First-principles data

Compound, Space group, System, Theory, Remark, Result, lab value
C4H5ClN2O4, P21/c, at 1.5 GPa, r²SCAN+rVV10, doubtful, hole mass (harmonic mean over directions) 9.071 m_e, -
IrRh6In, P4/mmm, +3% uniaxial strain along [001], WC, -, density of states within about 0.2 eV of the Fermi level 0.941 states/eV per atom, -
Ta3NbW2Cu2, Pmm2, -, HSE12s, -, density of states within about 0.2 eV of the Fermi level 0.770 states/eV per atom, -
CdB2O4, I4/m, uniaxial strain ε = -2.4% along [001], DFT (LDA), -, mean electron effective mass 0.59 electron masses, -
RbErS2, R-3m, at 4 GPa, SOGGA, -, volume 24.0 Å³ per atom, "RbErS2 (R-3m) at ambient pressure: volume = 26.67 Å³/atom (293 K, diffraction)"
MoBiF6, R-3, -, MACE-MPA-0 (machine-learned potential), -, elastic constant C44 25.98 GPa; Poisson's ratio (Hill average) 0.076; longitudinal speed of sound in a polycrystal 2.512 km/s; transverse speed of sound in a polycrystal 1.702 km/s; elastic Debye temperature 210.8 K, -
C16F8I2, P2_1/c, at a pressure of 2 GPa, PBEsol+D3, doubtful, mean electron effective mass 2.58 electron masses, -
Ru2O2I3Br, C2, -, rev-vdW-DF2, -, calculated band gap 0.00 eV, -
LiPd2, Fd-3m, -, SevenNet-0 (machine-learned potential), -, formation energy -0.21 eV per atom, -
Co5Fe, Cmmm, -, DFT (r2SCAN), -, formation energy -0.04 eV per atom, -
La3YBiSb3, Amm2, -, PET-OMat-S (machine-learned potential), -, volume 34.3 Å³ per atom, -
Mg2BeCd2HgTe6, Pm, -, DFT-PBEsol, -, calculated smallest direct gap 1.083 eV, -
Y2TiIr3, P4/mmm, -, DFT (LDA), -, formation energy -0.81 eV per atom, -
HfCoGa2, Cmcm, +2% biaxial (100) strain at constant perpendicular cell length, PET-OMat-S (machine-learned potential), -, "energy relative to the unstrained cell 10.42 meV/atom; mean in-plane stress, positive in tension 5.323 GPa", -
IrCo2PdGa4, C2, -, HSEsol, -, calculated band gap 0.00 eV, -
VRhPd6, P4/mmm, -, DFT (r2SCAN), -, net magnetic moment 0.00 μB per atom, -